Calculated properties

[GGA-PBEsol] LaAgNiZn in R3m (remark: without LO-TO splitting): highest phonon wavenumber at q = 0 (without LO–TO splitting) = 202 cm⁻¹
[GGA-PBEsol] AgAl5 in P-1: density of states within about 0.2 eV of the Fermi energy = 0.334 states/eV per atom, Drude ħω_p (rms average over x, y and z) = 8.745 eV, bulk resistivity × MFP, directional mean = 8.030 10⁻¹⁶ Ω m²
[PET-OMAD-S (machine-learned potential)] wurtzite InSb in P63mc, -1.5% biaxial strain in the (0001) plane: frequency of the lowest Γ-point optical mode (negative values denote imaginary frequencies) = 30.07 cm⁻¹, directionally averaged lattice thermal conductivity κL at 300 K = 8.848 W/m-K, κL perpendicular to c at 300 K = 8.119 W/m-K, c-axis lattice thermal conductivity at 300 K = 10.31 W/m-K, κl,avg (300 K, no isotope scattering) = 8.883 W/m-K [experiment: unstrained InSb (F-43m): thermal conductivity 16 W/(m K) (300 K, lattice part); unstrained InSb (sphalerite, F-43m): thermal conductivity 16 W/(m K) (300 K); unstrained InSb (zincblende, F-43m): thermal conductivity 17 W/(m K) (298 K)]
[vdW-DF2] Bi2O3 (bismuth trioxide) in R-3c: E_f = -1.41 eV atom⁻¹ [experiment: Bi2O3 (monoclinic, P21/c): formation enthalpy -574 kJ/mol (298 K)]
[LDA] Cu2HgGeSe3Te in Cm: E_f = -0.10 eV atom⁻¹
[N12-SX] Ru2Ge3 in P-4c2, (001) biaxial strain, ε = -1.5%: calculated minimum direct band gap = 1.121 eV [experiment: unstrained Ru2Ge3 (tetragonal (high-temperature), P-4c2): band gap 0.34 eV (high-temperature phase, from resistivity, resistivity vs temperature)]
[r²SCAN] magnesium metagermanate ilmenite: volume = 9.7 A^3/atom [experiment: volume 9.67 Å³/atom (diffraction)]
[HISS+SOC] Rh4AgLi in Pmmm: calculated band gap = 0.00 eV
[HSE06] Nb3B2 in P4/mbm (remark: doubtful: it includes the strain energy of another functional's geometry): E_f = -0.79 eV atom⁻¹
[SevenNet-0+D3(BJ) (machine-learned potential)] CaAgSb in P63mc: E_f = -0.74 eV atom⁻¹
[PET-OMat-S (machine-learned potential)] Ca3La2 in R-3m, external pressure of 6 GPa: volume = 32.3 A^3/atom
[HSE06] Nb2FeMn in Fm-3m: density of states within about 0.2 eV of the Fermi energy = 0.611 states/eV per atom, electron spin polarization in an energy window around EF = -12.81 %, maximum spin magnetic moment on a single atom = 3.699 μB
[rVV10] ZrTi2Se6 in P-3m1: frequency of the lowest Γ-point optical mode (negative values denote imaginary frequencies) = 23.61 cm⁻¹
[r²SCAN] MnFe2ZnN in P4/mmm, (110) biaxial strain, ε = -1%: frequency of the lowest Γ-point optical mode (negative values denote imaginary frequencies) = 148.3 cm⁻¹
[PET-OMat-S (machine-learned potential)] PdNi2Ga in P4/mmm, (110) biaxial strain, ε = -1.6%: frequency of the lowest Γ-point optical mode (negative values denote imaginary frequencies) = 123.6 cm⁻¹
[HSE06] TiTaW4 in Cmmm: density of states within about 0.2 eV of the Fermi energy = 0.559 states/eV per atom
[rVV10] AgGaTe2 (silver gallium ditelluride) in P3m1: density of states within about 0.2 eV of the Fermi energy = 0.778 states/eV per atom
[LDA] AuInSn in Pmn21: volume = 23.2 A^3/atom
[r²SCAN] Sn4PbGeS2Te4 in Cm: bulk modulus B0 = 28 GPa
[r2SCAN+SOC] MgHfZnGa in Pmmm, +0.75% biaxial strain in the (010) plane: density of states within about 0.2 eV of the Fermi energy = 0.311 states/eV per atom, average band velocity magnitude at EF = 6.557 10⁵ m/s, strain energy = 1.101 meV/atom, avg. in-plane stress (+ = tension) = 1.358 GPa
[PET-MAD-S 1.6 (machine-learned potential)] ZrSnSi2CGe3 in Cm: volume = 20.2 A^3/atom
[r²SCAN] AgHg2BSe4 in I-4, (001) biaxial strain, ε = -1.6% (remark: without LO-TO splitting): highest phonon wavenumber at q = 0 (without LO–TO splitting) = 541 cm⁻¹
[HSE06] InSbO4 in F-43m: E_f = -1.16 eV atom⁻¹
[GGA-PBEsol] wurtzite GaAs in P63mc, -1.5% biaxial strain in the (11-20) plane, other dimensions held: strain energy = 6.085 meV/atom, avg. in-plane stress (+ = tension) = -2.761 GPa
[LDA+SOC] B2 YZn in Pm-3m, external pressure of 2 GPa: density of states within about 0.2 eV of the Fermi energy = 1.186 states/eV per atom, average band velocity magnitude at EF = 2.721 10⁵ m/s
[CAM-B3LYP] Cu2HgSiS4 in Pc, +4.5% shear strain between [001] and [010]: calculated minimum direct band gap = 4.750 eV
[GGA-PBEsol] Hf2PdIn in P4/mmm: E_f = -0.42 eV atom⁻¹
[HSE06] Rb2TiBr4I2 in C2/m: calculated minimum direct band gap = 2.408 eV
[GGA-PBEsol] YPd2As2 in P-3m1, fixed YCu2As2 cell: ρ(300 K) = 21.9 μΩ·cm
[GGA-PBEsol] CsRbS in R-3m: frequency of the lowest Γ-point optical mode (negative values denote imaginary frequencies) = 42.41 cm⁻¹, average high-frequency dielectric constant = 3.466, directionally averaged lattice thermal conductivity κL at 300 K = 1.244 W/m-K, κL perpendicular to c at 300 K = 1.252 W/m-K, c-axis lattice thermal conductivity at 300 K = 1.228 W/m-K, κl,avg (300 K, no isotope scattering) = 1.245 W/m-K
[r²SCAN] MgHgZn3S5 in R3m, fixed CdHgZn3S5 cell: mean nearest-neighbour distance = 2.384 Å, average Mg-site bond length (4 nearest neighbors) = 2.446 Å
[PET-OMat-S (machine-learned potential)] Ag2GaBS4 in I-4: bulk modulus B0 = 72 GPa